BP (P-6m2)
functional: GGA-PBEsol
volume: 10.2 Å³/atom
measured: BP (F-43m): volume 11.77 Å³/atom (diffraction)

AlInN<sub>2</sub> (R3m, rhombohedral)
functional: GGA-PBEsol
density: 5.457 g/cm³
mean distance to the nearest neighbour: 1.973 Å
lattice constant a: 3.302 Å
lattice constant c: 32.83 Å
mean distance from the In site to its 4 nearest neighbours: 2.111 Å

ZnMgSe<sub>2</sub> (R-3m, rhombohedral), +1% biaxial strain in the (0001) plane
functional: PBEsol on HSE06 bands + SOC
electron mobility at 300 K (mean over directions): 163.0 cm²/(V s)
electron mobility at 300 K (in the strained plane, on average): 164.0 cm²/(V s)
electron mobility at 300 K (normal to the strained plane): 160.9 cm²/(V s)
hole mobility at 300 K (mean over directions): 13.62 cm²/(V s)
hole mobility at 300 K (in the strained plane, on average): 9.055 cm²/(V s)
hole mobility at 300 K (normal to the strained plane): 22.75 cm²/(V s)

marcasite-type RuAs2 (Pnnm), -0.75% biaxial strain in the (100) plane
functional: GGA-PBEsol
longest distance from Ru to its first shell of neighbours: 2.465 Å
strain normal to the (100) plane: 0.526 %

PtZrSi (F-43m, cubic)
functional: revTPSS
formation energy: -0.99 eV/atom

VWN<sub>2</sub> (P-6m2, hexagonal)
functional: GGA-PBEsol
bulk modulus: 376 GPa

Li<sub>2</sub>Se (Fm-3m, cubic), on the lattice of Li2S
functional: DFT-LDA
hole mass (harmonic mean over directions): 0.507 m_e

AlB2-type NbB<sub>2</sub> (P6/mmm, hexagonal)
functional: GGA-PBEsol
resistivity at 300 K: 8.6 μΩ cm
measured: resistivity 32 μΩ cm (AlB2 type, 298 K)

AlInP<sub>2</sub> (R-3m, rhombohedral)
functional: r2SCAN meta-GGA
resistivity times mean free path, ρλ (in the basal plane): 15.10 10⁻¹⁶ Ω m²
resistivity times mean free path, ρλ (along c): 10.74 10⁻¹⁶ Ω m²

Na3As-type Li<sub>3</sub>P, -1% biaxial strain in the (0001) plane
functional: PET-OMat-S (machine-learned potential)
remark: without LO-TO splitting
highest zone-center phonon: 484 cm-1

K<sub>2</sub>S (Fm-3m, cubic)
functional: PBE+D3(BJ)
volume: 33.0 Å³/atom
measured: volume 33.65 Å³/atom (diffraction)

LuLiO<sub>2</sub> (I4<sub>1</sub>/amd, tetragonal)
functional: GGA-PBEsol
remark: without LO-TO splitting
highest zone-center phonon: 516 cm-1

cubic ScF<sub>3</sub>
functional: GGA-PBEsol
calculated smallest direct gap: 6.760 eV

moissanite-6H (SiC), +1.6% uniaxial strain along [0001]
functional: GFN1-xTB (tight binding)
volume: 11.4 Å³/atom
measured: unstrained SiC (6-layer polytype, P63mc): volume 10.36 Å³/atom (diffraction)

Al<sub>3</sub>Mg<sub>5</sub> (Amm2, orthorhombic)
functional: GGA-PBE
volume: 20.1 Å³/atom

Cu<sub>2</sub>CaSi<sub>2</sub> (I4/mmm, tetragonal)
functional: GGA-PBEsol
lattice constant a: 4.009 Å
lattice constant c: 9.790 Å
density: 4.714 g/cm³
mean distance to the nearest neighbour: 2.508 Å
measured: a = 4.04, c = 10 Å